We ran r2SCAN+rVV10 on Bi2O5Sn2 [P-1, #2] and found that its average volume per atom is 16.6 Å³/atom.
We ran r2SCAN on InNb3O6 [P4/mmm] and found that its average volume per atom is 13.6 Å³/atom.
When AgCaTe2 [C2, #5] is calculated with r2SCAN, the average volume per atom is 30.1 Å³/atom.
We ran r2SCAN+U on Co3CuO4 [R-3m, #166] and found that its average volume per atom is 11.0 Å³/atom.
When IrO7Ru2 [Cc, #9] is calculated with r2SCAN+rVV10, the average volume per atom is 10.4 Å³/atom.
We ran HSEsol on AlHfLiPt [F-43m, #216] and found that its average volume per atom is 15.2 Å³/atom.
When CaGe2InRu [C2/m, #12] is calculated with r2SCAN, the average volume per atom is 20.8 Å³/atom.
When F8HfSi [P-421m, #113] is calculated with r2SCAN+rVV10, the average volume per atom is 19.8 Å³/atom.
When Cd3O6Rh [R-3, #148] is calculated with r2SCAN, the average volume per atom is 13.2 Å³/atom.
We ran r2SCAN on Bi2O3 (bismuth(III) oxide) [Pnnm, #58] (without spin polarization) and found that its average volume per atom is 19.2 Å³/atom. Experimentally, Bi2O3 (P-421c) has a volume of 16.91 Å³/atom (diffraction).
When LaMg2ScO5 [Cmcm] is calculated with r2SCAN, the average volume per atom is 11.7 Å³/atom.
When BaMn3S4 [P3121, #152] is calculated with r2SCAN, the average volume per atom is 24.1 Å³/atom.
We ran r2SCAN on In3N5W [P21, #4] and found that its average volume per atom is 16.6 Å³/atom.
When Al2Cu2Fe2Te8Zn [Cmm2, #35] is calculated with r2SCAN+rVV10, the average volume per atom is 28.0 Å³/atom.
We ran r2SCAN+rVV10 on CuGe3MgN5 [P21/c, #14] and found that its average volume per atom is 11.9 Å³/atom.
When Cr2Ga3Si [P4/mmm, #123] is calculated with r2SCAN, the average volume per atom is 15.3 Å³/atom.